| Formula | Space group | System | lab value | Theory | Room-temperature resistivity [μΩ·cm] |
|---|---|---|---|---|---|
| cubic RuAuZn$_2$ | #225 | lattice fixed to that of RuCuZn$_2$ | - | DFT-r2SCAN | 3.5 |
| cubic Ti$_6$PtSn | #200 | - | - | DFT-r2SCAN | 122.8 |
| Ta6C5 | C2/m | - | - | DFT-PBEsol | 30.0 |
| monoclinic TiAl | #11 | - | TiAl (P4/mmm): resistivity = 31 μΩ cm (295 K) | DFT-r2SCAN | 29.7 |
| Zr3In2Al | P4/mmm | - | - | DFT-PBEsol | 20.4 |
| tetragonal Zr$_3$Au$_2$Ga | #123 | - | - | DFT-PBEsol | 20.9 |
| CaPdRhP2 | I-4m2 | on the lattice of CaPdNiP2 | - | DFT-r2SCAN | 24.7 |
| tetragonal CdAg$_5$ | #123 | - | - | DFT-r2SCAN | 3.0 |
| tetragonal NbZn$_2$Ag | #123 | - | - | DFT-PBEsol | 12.4 |
| Zn2Y | Fd-3m | - | - | DFT-PBEsol | 40.1 |
| PdIn2 | I4/mcm | - | - | DFT-r2SCAN | 15.2 |
| cubic BaIn$_2$ | #227 | - | - | DFT-r2SCAN | 30.0 |